Simulation summary

crystal & space group & case & lab value & functional & result \\
\hline
Sc4ZrCu & P4/mmm & neutral O interstitial, 24-atom cell & - & r2SCAN & DOS within ~0.4 eV of E$_{F}$ 1.123 states/eV per atom \\
tetragonal PtPb$_{2}$ & #140 & (100) slab, 7.0 Å thick layer & - & HSE06 & E$_{vac}$ − E$_{F}$ 3.46 eV \\
Mg3Au2In & P4/mmm & - & - & PET-MAD-S 1.6 (machine-learned potential) & min. optical phonon freq. at Γ (imag. as negative) 45.91 cm⁻¹ \\
tetragonal ScRuIn & #107 & (110) slab, 9.5 Å thick layer & - & HISS & calculated band gap 0.00 eV \\
tetragonal Hf$_{3}$Si$_{2}$ & #127 & - & a = 7 Å (U3Si2 type) & PBEsol & a-axis lattice constant 6.979 Å; length of lattice vector c 3.606 Å \\
NaCl-type tin selenide & - & Zn atom occupying a Sn lattice site, on 1 of 16 sublattice sites & - & PBEsol & energy of substitution 0.39 eV \\
hexagonal Sc$_{3}$RhAl$_{3}$Sn$_{2}$ & #189 & - & - & PBEsol & min. optical phonon freq. at Γ (imag. as negative) 116.5 cm⁻¹ \\
orthorhombic Mg$_{2}$PN$_{3}$ & #36 & - & band gap 5.0 eV (powder, diffuse reflectance) & RS-DDH & calculated widest DOS gap near the Fermi level E$_{F}$ 5.860 eV; calculated energy separation between the highest filled and lowest empty states 5.860 eV \\